1. Ba2SrSeO6 (Fm-3m), As incorporated on the O sublattice, substitution level 1/24: HSE06 calculated largest spacing between adjacent energy levels near the Fermi level 1.768 eV, calculated energy gap between occupied and unoccupied states 0.836 eV, net magnetic moment of the simulation cell (spin only) 1 Bohr magnetons, largest local magnetic moment (spin contribution) 0.363 Bohr magnetons
2. M-type gadolinium tantalate (C2/c), Pt incorporated on the Ta sublattice, substitution level 1/4: HISS calculated largest spacing between adjacent energy levels near the Fermi level 2.091 eV, calculated energy gap between occupied and unoccupied states 2.054 eV, net magnetic moment of the simulation cell (spin only) 29 Bohr magnetons, largest local magnetic moment (spin contribution) 6.940 Bohr magnetons
3. InSbF6 (C2/m): r2SCAN-L calculated largest spacing between adjacent energy levels near the Fermi level 3.253 eV, calculated energy gap between occupied and unoccupied states 3.253 eV
4. HgZn2SeTe2 (I-4m2), neutral Zn vacancy, 30 atoms/cell: LDA calculated largest spacing between adjacent energy levels near the Fermi level 0.350 eV, calculated energy gap between occupied and unoccupied states 0.000 eV
5. Ti2Pd2GaBi (I-42d): HSE06 calculated largest spacing between adjacent energy levels near the Fermi level 0.688 eV, calculated energy gap between occupied and unoccupied states 0.688 eV
6. Li2MnF5 (C2/c): DD-r2SCANH calculated largest spacing between adjacent energy levels near the Fermi level 7.646 eV, calculated energy gap between occupied and unoccupied states 7.646 eV, largest local magnetic moment (spin contribution) 3.809 Bohr magnetons
7. In6GaAlN8 (Pm): HSE06 calculated largest spacing between adjacent energy levels near the Fermi level 1.147 eV, calculated energy gap between occupied and unoccupied states 1.147 eV
8. ordered In0.5Ga0.5N (Pc), neutral Ga vacancy (site 1 of 2), 32 atoms/cell: HSE06 calculated largest spacing between adjacent energy levels near the Fermi level 0.235 eV, calculated energy gap between occupied and unoccupied states 0.235 eV, net magnetic moment of the simulation cell (spin only) 3 Bohr magnetons, largest local magnetic moment (spin contribution) 0.656 Bohr magnetons [expt.: In0.5Ga0.5N (alloy, wurtzite, P63mc): band gap = 1.75 eV (film, 295 K, optical absorption)]